Experimentally, NbN (P63/mmc) has a = 2.968, c = 5.535 Å (δ (NbN II), hexagonal, X-ray powder diffraction). Experimentally, NbN (NaCl type, Fm-3m) has a density of 8.4 g/cm³. We ran DFT (PBEsol) on delta′-NbN in P6₃/mmc and found that its calculated density is 8.557 g/cm³, its average nearest-neighbor distance is 2.189 Å, its cell parameter a is 2.953 Å, its cell length c is 5.495 Å and its mean distance d_avg of the 6 nearest atoms from the Nb site is 2.189 Å.
When Mn₅HgTe₆ in P3m1 is calculated with DFT (PBE), the calculated density is 5.193 g/cm³, the average nearest-neighbor distance is 2.767 Å, the cell parameter a is 4.552 Å, the cell length c is 22.11 Å and the mean distance d_avg of the 4 nearest atoms from the Mn site is 2.766 Å.
We ran DFT (PBEsol) on cubic perovskite CsMgF₃ ((001) in-plane biaxial strain of +1.6%) and found that its calculated density is 4.808 g/cm³, its average nearest-neighbor distance is 2.262 Å, its minimum first-shell coordination distance d_min of Cs is 2.954 Å, its longest center-to-vertex distance in the Cs coordination polyhedron is 2.998 Å and its lattice strain perpendicular to the (001) planes is -1.424 %.
When ordered Ta₀.₅Nb₁.₅AsBi in Cm is calculated with DFT (PBE), the calculated density is 10.46 g/cm³, the average nearest-neighbor distance is 2.687 Å, the cell parameter a is 12.58 Å, the unit-cell parameter b is 3.637 Å, the cell length c is 7.427 Å and the conventional-cell β is 106.2 degrees.
We ran DFT (PBEsol) on Al₂NiAg in R3m and found that its calculated density is 6.311 g/cm³, its average nearest-neighbor distance is 2.562 Å, its cell parameter a is 2.813 Å, its cell length c is 25.39 Å and its mean distance d_avg of the 12 nearest atoms from the Al site is 2.760 Å.
We ran DFT (PBE) on Ba₂BiNbO₆ in P4/mmm and found that its calculated density is 6.868 g/cm³, its average nearest-neighbor distance is 2.271 Å, its cell parameter a is 4.333 Å, its cell length c is 8.660 Å and its mean distance d_avg of the 6 nearest atoms from the Bi site is 2.245 Å.
When LuRuB in P6̄2m is calculated with DFT (PBEsol), the calculated density is 11.60 g/cm³, the average nearest-neighbor distance is 2.454 Å, the cell parameter a is 6.556 Å, the cell length c is 3.309 Å and the mean distance d_avg of the 11 nearest atoms from the Lu site is 2.727 Å.
We ran DFT (PBEsol) on CuZnO₂ in R3m and found that its calculated density is 5.830 g/cm³, its average nearest-neighbor distance is 1.946 Å, its cell parameter a is 3.196 Å, its cell length c is 31.10 Å and its mean distance d_avg of the 4 nearest atoms from the Cu site is 1.943 Å.
When LiAgAl₂Si₂ in P3̄m1 is calculated with DFT (PBE), the calculated density is 3.494 g/cm³, the average nearest-neighbor distance is 2.606 Å, the cell parameter a is 4.209 Å, the cell length c is 6.967 Å and the mean distance d_avg of the 3 nearest atoms from the Al site is 2.484 Å.
In experiments on SnSe2 (P-3m1), the density is 6.01 g/cm³ (trigonal) and a = 3.808, c = 6.129 Å (powder X-ray diffraction). We ran PBE+D3(BJ) on 1T-SnSe₂ in P3̄m1 and found that its calculated density is 5.987 g/cm³, its average nearest-neighbor distance is 2.731 Å, its cell parameter a is 3.841 Å, its cell length c is 6.004 Å and its mean distance d_avg of the 3 nearest atoms from the Se site is 2.731 Å.
When ordered SrTi₀.₅Zr₀.₅O₃ in P4/mmm is calculated with DFT (PBEsol), the calculated density is 5.228 g/cm³, the average nearest-neighbor distance is 2.134 Å, the cell parameter a is 4.036 Å, the cell length c is 8.002 Å and the mean distance d_avg of the 6 nearest atoms from the Zr site is 2.043 Å.
Experimentally, MgO (magnesia, Fm-3m) has a density of 3.58 g/cm³. We ran DFT (PBEsol) on h-MgO and found that its calculated density is 3.026 g/cm³, its average nearest-neighbor distance is 2.016 Å, its cell parameter a is 3.491 Å, its cell length c is 4.189 Å and its minimum pair distance r_min around Mg sites is 2.016 Å.
We ran rev-vdW-DF2 on ordered SnS₀.₅Se₀.₂₅Te₀.₂₅ in Pm and found that its calculated density is 5.607 g/cm³, its average nearest-neighbor distance is 2.712 Å, its cell parameter a is 4.586 Å, its unit-cell parameter b is 4.163 Å, its cell length c is 11.56 Å and its conventional-cell β is 90.38 degrees.
When MgZn4O8 in F-43m is calculated with DFT (PBE), the calculated density is 4.455 g/cm³, the average nearest-neighbor distance is 2.014 Å, the cell parameter a is 8.513 Å and the mean distance d_avg of the 6 nearest atoms from the Zn site is 2.031 Å.
We ran DFT (PBE) on VTaO₄ in I4₁md and found that its calculated density is 7.287 g/cm³, its average nearest-neighbor distance is 1.985 Å, its cell parameter a is 6.687 Å, its cell length c is 6.031 Å and its minimum pair distance r_min around V sites is 1.984 Å.
We ran DFT (PBE) on PbTaCSn in P3m1 and found that its calculated density is 9.753 g/cm³, its average nearest-neighbor distance is 2.339 Å, its cell parameter a is 3.388 Å, its cell length c is 8.889 Å and its mean distance between the Ta site and its first-shell neighbors is 1.962 Å.
Experimentally, PbTe (cubic, Fm-3m) has a density of 8242 kg/m³ (300 K). When PbTe in P6₃/mmc is calculated with r2SCAN meta-GGA, the calculated density is 6.451 g/cm³, the average nearest-neighbor distance is 3.179 Å, the cell parameter a is 5.505 Å, the cell length c is 6.566 Å and the mean distance d_avg of the 5 nearest atoms from the Pb site is 3.220 Å.
When ordered HgS₀.₅Se₀.₅ in Cm is calculated with DFT (PBEsol), the calculated density is 7.804 g/cm³, the average nearest-neighbor distance is 2.578 Å, the cell parameter a is 15.72 Å, the unit-cell parameter b is 4.255 Å, the cell length c is 10.14 Å and the conventional-cell β is 105.4 degrees.
When ordered Mg₀.₄Cd₀.₂Hg₀.₄Se in I4̄m2 is calculated with DFT-LDA, the calculated density is 5.915 g/cm³, the average nearest-neighbor distance is 2.583 Å, the cell parameter a is 4.261 Å, the cell length c is 29.59 Å and the mean distance d_avg of the 4 nearest atoms from the Se site is 2.595 Å.
We ran DFT (PBEsol) on ordered Mg₀.₅Cd₀.₅Ga₂O₄ in F4̄3m (uniaxial [110] strain of -1%) and found that its calculated density is 5.878 g/cm³, its average nearest-neighbor distance is 2.005 Å, its minimum first-shell coordination distance d_min of Cd is 2.101 Å, its longest center-to-vertex distance in the Cd coordination polyhedron is 2.101 Å and its mean lateral strain ε_lat is 0.327 %.
When ordered VS₁.₇₅Se₀.₂₅ in R3m is calculated with DFT (PBE), the calculated density is 3.885 g/cm³, the average nearest-neighbor distance is 2.336 Å, the cell parameter a is 6.837 Å, the cell length c is 16.07 Å and the mean distance d_avg of the 6 nearest atoms from the V site is 2.388 Å.
We ran DFT (PBE) on ordered Mg₀.₂₅Cd₀.₇₅O in Pm3̄m and found that its calculated density is 6.840 g/cm³, its average nearest-neighbor distance is 2.346 Å, its cell parameter a is 4.692 Å and its mean distance d_avg of the 6 nearest atoms from the Mg site is 2.346 Å.
As measured, unstrained RbF (rock salt, Fm-3m) has a density of 3.843 g/cm³ (polycrystal). We ran DFT-LDA on RbF in Fm3̄m (uniaxial [110] strain of -1%) and found that its calculated density is 4.258 g/cm³, its average nearest-neighbor distance is 2.729 Å, its minimum first-shell coordination distance d_min of F is 2.729 Å, its longest center-to-vertex distance in the F coordination polyhedron is 2.735 Å and its mean lateral strain ε_lat is 0.352 %.
When V₃ReS₆Se₂ in P3m1 is calculated with PBE+D3(BJ), the calculated density is 5.632 g/cm³, the average nearest-neighbor distance is 2.375 Å, the cell parameter a is 3.163 Å, the cell length c is 23.46 Å and the mean distance d_avg of the 6 nearest atoms from the V site is 2.365 Å.